HSE06+TS (on r2SCAN+rVV10's structures) run on Bi3SbTe6 in P21/m, scheme: MBD-FI, parts: layers finished: exfoliation energy from HSE06 with the Tkatchenko–Scheffler correction = 34.3 meV/Å^2
r2SCAN run on DyPd₅Ge (dysprosium palladium germanide) in P4/mmm, tetragonal finished: density = 10.88 g/cm³, energy relative to competing phases = -25 meV/atom, DOS at E_F = 0.14 per eV per atom
band alignment (HSE06, as a correction to r2SCAN+rVV10) run on AgCd2GaS4 in Pmn21, (110) surface finished: HSE06 limiting barrier height for carriers from InP = -0.11 eV, VBO for holes coming from InP (HSE06, most stable face) = 0.94 eV, ΔE_c relative to InP (HSE06, most stable surface) = -0.11 eV
PBEsol run on TaN (tantalum nitride) in P6̄2m, hexagonal finished: density = 14.44 g/cm³, energy relative to competing phases = -92 meV/atom, DOS at E_F = 0.09 per eV per atom; vs experimental value: density 14.1 g/cm³ (hexagonal, directly measured, not X-ray density)
r2SCAN run on Ga₂AlAsTe₃ in P1, triclinic finished: density = 5.09 g/cm³, energy relative to competing phases = 42 meV/atom, cohesive energy E_c = 3.14 eV/atom
the study of a defect (r2SCAN+rVV10, along one configuration coordinate) run on AgP₁₅ (silver phosphide) in P1̄, triclinic, B_{P} finished: defect emission linewidth (FWHM) at room temperature = 0.41 eV, Huang-Rhys factor of the defect = 14.6
r2SCAN run on Zr₅Pb₃Te (zirconium lead telluride) in P6₃/mcm, hexagonal, (0001)-oriented surface finished: E_surf = 1.09 J/m2
HSE06 run on BaPr2ZnO5 in I4/mcm finished: density = 6.95 g/cm³, energy relative to competing phases = 4 meV/atom
r2SCAN run on ZrTa₂C₂ (zirconium tantalum carbide) in R3̄m, rhombohedral finished: density = 11.73 g/cm³, energy relative to competing phases = -9 meV/atom, cohesive energy E_c = 8.20 eV/atom, DOS at E_F = 0.19 per eV per atom
r2SCAN run on beta-Ca2SiO4 in P21/c finished: average volume per atom = 12.2 Å^3/atom; vs experimental value: volume 12.32 Å³/atom (diffraction)
r2SCAN run on Heusler Co₂TiAl in Fm3̄m, cubic finished: E_form = -0.61 eV/atom; vs experimental value: formation enthalpy -220 kJ/mol (powder, 298 K, high-temperature direct synthesis calorimetry)
r2SCAN+rVV10 run on BiInS₂ (bismuth indium sulfide) in P2₁/m, monoclinic, (101)-oriented surface finished: E_surf = 0.57 J/m2
HSE06 run on cubic Na3SbSe4 in I-43m finished: theoretical E_g = 1.93 eV
r2SCAN run on Fe-Co-Ni compound FeCo₄Ni₈ in C2/m, monoclinic finished: density = 9.11 g/cm³, energy relative to competing phases = 35 meV/atom, cohesive energy E_c = 4.70 eV/atom, DOS at E_F = 0.82 per eV per atom
r2SCAN run on orthorhombic MgSiN₂, Oᵢ finished: interstitial oxygen binding energy = -0.68 eV, lattice volume expansion due to a single oxygen interstitial = 9.2 Å^3, ΔM_tot of the cell on adding one O atom = 0.00 μ_B
r2SCAN run on Mo-Ga compound Mo₈Ga₄₁ in R3̄, rhombohedral finished: E_form = -0.12 eV/atom
r2SCAN run on Mn4Fe3In2 in P-1, (001) surface finished: E_surf = 1.50 J/m2
HSE06 run on MgAu₂(SO₄)₄ in Fdd2, orthorhombic finished: E_form = -1.20 eV/atom
PBEsol run on Sr₇CuZr₈(BO₃)₁₆ in P1, triclinic (remark: the magnetic order is undecided) finished: max. atomic moment = 0.61 μ_B, net magnetization = 0.01 T, FM stabilisation energy against the most favourable competing order = 0.0 meV per magnetic atom
r2SCAN+rVV10 run on ordered Bi₂Te₂.₅S₀.₅ in R3̄m, rhombohedral finished: donor level depth E_C − E_D (hydrogenic model) = 0.8 meV, orbit radius of a donor electron in the hydrogenic model = 151.9 Å, static relative permittivity ε_r screening a point charge = 59.2
r2SCAN run on Ni-Pt compound NiPt₈ in I4/mmm, tetragonal, (411)-oriented surface finished: E_surf = 1.84 J/m2
r2SCAN run on ThMn₂Si₂ (thorium manganese silicide) in I4/mmm, tetragonal finished: theoretical E_g = 0.00 eV
r2SCAN run on BiIn₂Te₃ (bismuth indium telluride) in Immm, orthorhombic, (105)-oriented surface finished: E_vac − E_F = 4.36 eV
the RPA on parting layers (on PBEsol's orbitals, with r2SCAN+rVV10's spacing and relaxation) run on SrPbO₂ (strontium lead oxide) in P2₁/m, monoclinic finished: exfoliation energy in the random phase approximation = 16.5 meV/Å^2